the (110) Co$_2$MnAl surface (space group Fm$\bar{3}$m, cubic) (slab: large) was studied in RPBE, where its oxygen adsorption energy calculated with the RPBE functional equals -0.713 eV.

The (20-1) surface of Ag2HgSe2 (space group C2/m) was studied in r2SCAN+rVV10, where its surface energy equals 0.31 J/m².

Zr$_3$CuO (space group Cmcm, orthorhombic) was studied in r2SCAN, where its shear modulus G equals 70 GPa and its modulus of elasticity equals 181 GPa.

MAX-phase Ti$_2$GeC was studied in r2SCAN, where its theoretical density equals 5.63 g/cm^3, its formation energy with respect to competing phases equals -3 meV atom⁻¹, its cohesive energy (E$_{coh}$) equals 6.10 eV atom⁻¹ and its density of states at the Fermi energy equals 0.39 per eV per atom. Experimentally, Ti2GeC (P63/mmc) has a density of 5.68 g/cm³ (theoretical density from lattice parameters).

Within r2SCAN+rVV10, Zr$_5$SiSb$_2$ (space group I4/mcm, tetragonal) is found to have a total magnetic moment per atom of 0.00 μB/atom.

Within PBEsol, HfTiW4 (space group F-43m) is found to have a formation energy of -0.05 eV atom⁻¹.

the (107) Ce$_3$Rh$_4$Si$_4$ surface (space group Immm, orthorhombic) was studied in r2SCAN, where its surface energy equals 1.35 J/m².

Within the study of adsorption in HSE06+D4 (starting from r2SCAN's structures), the (001) CaFeF$_5$ surface (space group P2$_1$/c, monoclinic) (slab: large) is found to have a CO adsorption energy (HSE06+D4) of -0.44 eV.

Within r2SCANh, ordered ZnTe$_{0.8}$S$_{0.2}$ (space group Imm2, orthorhombic) is found to have a calculated E$_g$ (direct) of 2.03 eV, a calculated electronic band gap E$_g$ with SOC included of 1.86 eV, a theoretical density of 5.43 g/cm^3 and a formation energy with respect to competing phases of 31 meV atom⁻¹.

The (11-20) surface of SrAcIn (space group P63/mmc) was studied in r2SCAN, where its surface energy equals 0.75 J/m².

the (110) YNi$_4$Zn$_8$ surface (space group I4/mmm, tetragonal) (no spin) was studied in r2SCAN, where its work function φ equals 4.24 eV.

Within HSEsol, β-HgS is found to have a calculated E$_g$ (direct) of 0.30 eV, a theoretical density of 7.73 g/cm^3 and a formation energy with respect to competing phases of -180 meV atom⁻¹. In experiments on HgS (F-43m), the density is 7.712 g/cm³ (metacinnabar, X-ray). In experiments on HgS (F-43m), the optical gap is 0.54 eV (film, absorption edge from transmission and reflection).